DFT results

We ran optB88-vdW on a calcium atom occupying an yttrium lattice site in lanthanum yttrium oxide (No. 156) (16.7% Ca-doped) and found that its theoretical width of the largest electronic gap close to EF is 4.158 eV and its theoretical E_LUMO − E_HOMO is 0.000 eV.
Experiment gives undoped GaP0.8As0.2 (alloy, F-43m) a band gap of 2.06 eV (polycrystal, indirect, photovoltaic and luminescence). We ran DFT (PBEsol) on a germanium atom occupying a gallium lattice site (site 2 of 5) in ordered GaP0.8As0.2 (No. 8) (on 1 of 15 sublattice sites) and found that its theoretical width of the largest electronic gap close to EF is 1.140 eV and its theoretical E_LUMO − E_HOMO is 0.000 eV.
We ran AM05+U on Cd1 O3 Zn2 (No. 8) and found that its theoretical width of the largest electronic gap close to EF is 0.614 eV and its theoretical E_LUMO − E_HOMO is 0.614 eV.
When a neutral Li interstitial in ScInN2 (Pmn21) (32-atom cell) is calculated with DFT (PBEsol), the theoretical width of the largest electronic gap close to EF is 1.517 eV and the theoretical E_LUMO − E_HOMO is 0.000 eV.
Experimentally, SiO2 (P42/mnm) has an optical gap of 8.75 eV (single crystal, 290 K, optical absorption threshold). When stishovite (SiO2) (P42/mnm) is calculated with HSEsol, the theoretical width of the largest electronic gap close to EF is 7.610 eV and the theoretical E_LUMO − E_HOMO is 7.610 eV.
We ran r²SCAN0 on a neutral Se vacancy (site 5 of 7) in W3MoSe7Te (Cm) (24-atom cell) and found that its theoretical width of the largest electronic gap close to EF is 1.721 eV and its theoretical E_LUMO − E_HOMO is 1.721 eV.
When a germanium atom occupying a gallium lattice site in Ga1 In2 O6 Sc1 (No. 146) (on 1 of 4 sublattice sites) is calculated with DFT (PBE), the theoretical width of the largest electronic gap close to EF is 2.013 eV and the theoretical E_LUMO − E_HOMO is 0.000 eV.
We ran mBJ on ordered RuGe0.25Si0.75 (No. 146) and found that its theoretical width of the largest electronic gap close to EF is 0.257 eV and its theoretical E_LUMO − E_HOMO is 0.257 eV.
When neutral hydrogen in an interstitial position in ordered Ge1.5Si1.5N4 (No. 159) (calculated in a cell of 28 atoms) is calculated with DFT (PBE), the theoretical width of the largest electronic gap close to EF is 3.072 eV and the theoretical E_LUMO − E_HOMO is 0.000 eV.
We ran DFT-LDA on a neutral Te vacancy (site 5 of 7) in GeBiSb3Te7 (P3m1) (36-atom cell) and found that its theoretical width of the largest electronic gap close to EF is 0.290 eV and its theoretical E_LUMO − E_HOMO is 0.290 eV.
We ran HSEsol on ordered W0.5Mo0.5O3 (No. 6) and found that its theoretical width of the largest electronic gap close to EF is 2.603 eV and its theoretical E_LUMO − E_HOMO is 2.603 eV.
Measurements on undoped H2O (ice, P63/mmc) find an optical gap of 7.4 eV (ultraviolet absorption edge). We ran PBE+D3(BJ) on a nitrogen atom occupying an oxygen lattice site in ice VIII (water) (25% N-doped) and found that its theoretical width of the largest electronic gap close to EF is 3.342 eV and its theoretical E_LUMO − E_HOMO is 1.618 eV.
We ran PBE0@PBE on a phosphorus atom occupying a sulfur lattice site (next to 1 Ca and 3 Cd) in ordered Cd0.5Hg0.5CaS2 (No. 156) (on 1 of 16 sublattice sites) (remark: doubtful) and found that its theoretical width of the largest electronic gap close to EF is 1.842 eV.
We ran hybrid DFT (HSE06) on ordered MgS0.25Te0.75 (No. 156) and found that its theoretical width of the largest electronic gap close to EF is 2.634 eV and its theoretical E_LUMO − E_HOMO is 2.634 eV.
As measured, undoped Ta2O5 (phase not stated) has a band gap of 4.0 eV. When neutral interstitial oxygen in tantala (No. 65) (calculated in a cell of 28 atoms) is calculated with PBE0@PBE, the theoretical width of the largest electronic gap close to EF is 4.681 eV and the theoretical E_LUMO − E_HOMO is 4.681 eV.
We ran hybrid DFT (HSE06) on a silicon atom occupying a phosphorus lattice site in a sheet of Mg1 P2 S6 Sn1 (on 1 of 6 sublattice sites) and found that its theoretical width of the largest electronic gap close to EF is 2.114 eV, its total magnetization of the cell is 1 μB and its maximum atom-resolved spin moment is 0.059 μB.